Simulation summary

- ordered Ba0.5Sr0.5TiO3 (space group Fm-3m): PBE volume 12.7 Å³/atom
- orthorhombic tridymite (SiO2) (space group C2221), +1.5% uniaxial strain along [100]: PBE+D3(BJ) calculated band gap 5.63 eV; vs measured: unstrained SiO2 (phase not stated): band gap = 8.8 eV
- B4SbAs3 (space group P-43m): PET-MAD-S 1.6 (machine-learned potential) shear modulus (Hill average) 108.3 GPa, Young's modulus (Hill average) 251.3 GPa, elastic constant C11 233.0 GPa, elastic constant C12 68.58 GPa, elastic constant C44 130.2 GPa, Poisson's ratio (Hill average) 0.161
- tin titanium telluride (SnTiTe4) (space group P-3m1): SevenNet-l3i5 (machine-learned potential) (remark: doubtful: it includes the strain energy of another functional's geometry) formation energy -0.37 eV/atom
- La-Ru-Sn compound LaRu3Sn2 (space group P6/mmm): PET-OMat-S (machine-learned potential) (remark: without LO-TO splitting) highest zone-center phonon frequency 255 cm-1
- WTi3Si4 (space group Pm), at 7.5 GPa: PBE calculated band gap 0.00 eV
- Zn2GeO4 (space group I-42d): PBEsol volume 12.1 Å³/atom; vs measured: Zn2GeO4 (R-3): volume = 13.41 Å³/atom (diffraction)
- ThO2 (space group Fm-3m), -1% biaxial strain in the (001) plane: r2SCAN density 10.12 g/cm³, mean distance to the nearest neighbour 2.415 Å, shortest distance from Th to its first shell of neighbours 2.415 Å, longest distance from Th to its first shell of neighbours 2.415 Å, strain normal to the (001) plane 0.629 %; vs measured: unstrained ThO2 (fluorite, Fm-3m): density = 10 g/cm³ (theoretical density)
- monoclinic hafnia, -2.25% biaxial strain in the (001) plane: vdW-DF-cx (remark: doubtful) hole mass (harmonic mean over directions) 3.266 m_e
- nickel platinum silicide (NiPt6Si) (space group P4/mmm): PBEsol net magnetic moment 0.00 μB/atom
- Au (space group Fm-3m): TPSS density of states within about 0.2 eV of the Fermi level 0.283 states/eV per atom, mean Fermi velocity 13.48 10⁵ m/s, shear modulus (Hill average) 26.80 GPa, Young's modulus (Hill average) 76.53 GPa, elastic constant C11 196.3 GPa, elastic constant C12 167.7 GPa; vs measured: shear modulus = 27.5 GPa, Young's modulus = 81 GPa (hard), C11 = 190 GPa, C12 = 158 GPa (fcc, single crystal)
- PbSi4C4Sn (space group P3m1): PBE density 5.337 g/cm³, mean distance to the nearest neighbour 2.005 Å, lattice constant a 3.209 Å, lattice constant c 16.96 Å, mean distance from the Pb site to its 4 nearest neighbours 3.112 Å
- Ga2AlPAs2 (space group I-4m2): PBE calculated band gap 1.08 eV
- Ba-In compound BaIn4 (space group I4/mmm): PBEsol density of states within about 0.2 eV of the Fermi level 0.260 states/eV per atom, melting point 952.1 K
- cubic PbTiO3 (space group Pm-3m), started as Pmmm: TPSS formation energy -2.37 eV/atom; vs measured: PbTiO3 (macedonite, P4mm): formation enthalpy = -1198.7 kJ/mol (298.15 K)
- Co-Au-Cu-Sn compound CoAuCu2Sn4 (space group P2/m), -3% biaxial strain in the (001) plane: PBEsol density of states within about 0.2 eV of the Fermi level 0.505 states/eV per atom, energy relative to the unstrained cell 16.29 meV/atom, mean in-plane stress, positive in tension -4.473 GPa